Computed values

DFT (PBE) run on NbP [Fm3̄m, No. 225] finished: density of states within about 0.2 eV of the Fermi level = 0.744 states/eV per atom, mean Fermi velocity = 6.767 10⁵ m/s, shear modulus (Hill average) = 79.16 GPa, Young's modulus (Hill average) = 205.8 GPa, elastic constant C11 = 405.7 GPa, elastic constant C12 = 54.28 GPa
DFT (r2SCAN) run on Ni2WSb [Fm-3m] finished: density of states within about 0.2 eV of the Fermi level = 0.687 states/eV per atom, mean Fermi velocity = 3.356 10⁵ m/s, spin polarisation near the Fermi level = 28.41 %, largest spin moment on one atom = 1.162 μB
AM05 run on rock-salt ZrC [Fm-3m] finished: density of states within about 0.2 eV of the Fermi level = 0.155 states/eV per atom, mean Fermi velocity = 5.576 10⁵ m/s, Drude plasma energy (mean over directions) = 3.213 eV, resistivity times mean free path, ρλ (mean over directions) = 30.48 10⁻¹⁶ Ω m²
WC run on Ni₂PtFe [Pmmm, No. 47] finished: density of states within about 0.2 eV of the Fermi level = 1.063 states/eV per atom, mean Fermi velocity = 2.700 10⁵ m/s, spin polarisation near the Fermi level = -53.34 %, largest spin moment on one atom = 2.789 μB
LDA+SOC run on face-centered cubic Cu finished: density of states within about 0.2 eV of the Fermi level = 0.292 states/eV per atom, mean Fermi velocity = 11.12 10⁵ m/s
DFT (r2SCAN) run on CaF2-type CoSi₂, (001) plane strained biaxially by -3%, remaining dimensions unchanged finished: density of states within about 0.2 eV of the Fermi level = 0.304 states/eV per atom, mean Fermi velocity = 8.115 10⁵ m/s, energy relative to the unstrained cell = 33.23 meV/atom, mean in-plane stress, positive in tension = -15.19 GPa
DFT (PBEsol) run on C38-type AlMnGe, ε_[001] = -3%, uniaxial finished: density of states within about 0.2 eV of the Fermi level = 0.607 states/eV per atom, spin polarisation near the Fermi level = -63.54 %, largest spin moment on one atom = 1.656 μB, energy relative to the unstrained cell = 9.828 meV/atom, uniaxial stress, positive in tension = -7.166 GPa [observed: unstrained AlMnGe (P4/nmm): ordered moment 1.4 μB (powder, for Mn, neutron diffraction)]
DFT (PBE) run on fcc Ru finished: density of states within about 0.2 eV of the Fermi level = 1.052 states/eV per atom, mean Fermi velocity = 6.948 10⁵ m/s, shear modulus (Hill average) = 190.4 GPa, Young's modulus (Hill average) = 474.5 GPa, elastic constant C11 = 481.5 GPa, elastic constant C12 = 226.2 GPa [observed: Ru (P63/mmc): shear modulus 172.6 GPa, Young's modulus 422 GPa (annealed)]